formula & space group & measured & theory & remark & result \\
\hline
MnRuO$_{3}$(SO$_{4}$) & P$\bar{3}$ & - & HSE06+D3 & - & computed E$_{g}$^dir 1.40 eV; ρ 4.57 g/cm^3 \\
MnFeF$_{6}$ & C2/c & - & r2SCAN+U & - & computed E$_{g}$^dir 1.28 eV \\
Mn$_{3}$ZrS$_{5}$ & C2/m & - & r2SCAN+rVV10 & - & computed E$_{g}$^dir 0.57 eV \\
MnGeTeO6 & P321 & - & r2SCAN+U+rVV10 & - & computed E$_{g}$^dir 1.04 eV \\
ScBeCF & P6$_{3}$mc & - & hybrid DFT (HSE06) & - & computed E$_{g}$^dir 3.99 eV \\
CuSiO$_{3}$ & P2$_{1}$/c & CuSiO3 (dehydrated dioptase, R-3): band gap 3.52 eV (powder, 300 K, UV-VIS reflectance) & r2SCAN+U & - & computed E$_{g}$^dir 2.32 eV \\
Sc3Zr3Si2P4S24Cl & P1 & - & hybrid DFT (HSE06) & - & computed E$_{g}$^dir 2.20 eV \\
YGaMoO$_{6}$ & P2$_{1}$2$_{1}$2$_{1}$ & - & DFT (r2SCAN) & - & computed E$_{g}$^dir 2.47 eV \\
NdRu2O5 & Pnma & - & hybrid DFT (HSE06) & 4f levels left out & computed E$_{g}$^dir 1.74 eV \\
Sr$_{2}$Y$_{2}$Al$_{3}$TaO$_{12}$ & P1 & - & hybrid DFT (HSE06) & - & computed E$_{g}$^dir 5.44 eV; computed energy gap including spin-orbit interaction 5.36 eV \\
Cu$_{5}$FeO$_{4}$ & C2 & - & hybrid DFT (HSE06) & - & computed E$_{g}$^dir 1.95 eV; ρ 5.27 g/cm^3; energy relative to competing phases 49 meV atom⁻¹ \\
K3AlGe2Ta4O17 & C2/m & - & hybrid DFT (HSE06) & - & computed E$_{g}$^dir 3.95 eV \\
Hf$_{3}$Ni$_{3}$As$_{4}$ & I$\bar{4}$3d & - & hybrid DFT (HSE06) & - & computed E$_{g}$^dir 1.41 eV; computed energy gap including spin-orbit interaction 1.21 eV \\
LaNbF$_{7}$ & P2$_{1}$/c & - & r2SCAN+rVV10 & - & computed E$_{g}$^dir 2.75 eV \\
SbB$_{3}$O$_{6}$ & C2 & - & hybrid DFT (HSE06) & - & computed E$_{g}$^dir 5.83 eV \\
rhombohedral GeTe & - & optical gap 0.5 eV & hybrid DFT (HSE06) & - & computed E$_{g}$^dir 0.81 eV; computed energy gap including spin-orbit interaction 0.60 eV \\
ZrSe$_{4}$ & P4/nbm & - & r2SCAN+rVV10 & - & computed E$_{g}$^dir 1.09 eV \\
K$_{2}$LiSb$_{3}$O$_{9}$ & P$\bar{3}$ & - & hybrid DFT (HSE06) & - & computed E$_{g}$^dir 4.81 eV \\
Th$_{2}$WSiN$_{6}$ & R$\bar{3}$ & - & hybrid DFT (HSE06) & - & computed E$_{g}$^dir 1.76 eV \\
rock-salt CrN & Fm-3m & - & hybrid DFT (HSE06) & - & computed E$_{g}$^dir 1.87 eV \\
AgCuI2 & I-42d & - & hybrid DFT (HSE06) & - & computed E$_{g}$^dir 2.43 eV \\
Ni$_{2}$MoO$_{6}$ & C222 & - & r2SCAN+U & - & computed E$_{g}$^dir 2.18 eV \\
CoMnO3(OH) & Pc & - & hybrid DFT (HSE06) & - & computed E$_{g}$^dir 2.87 eV \\
Ge$_{2}$SiO$_{6}$ & C2 & - & hybrid DFT (HSE06) & - & computed E$_{g}$^dir 6.18 eV; ρ 3.63 g/cm^3; energy relative to competing phases 18 meV atom⁻¹ \\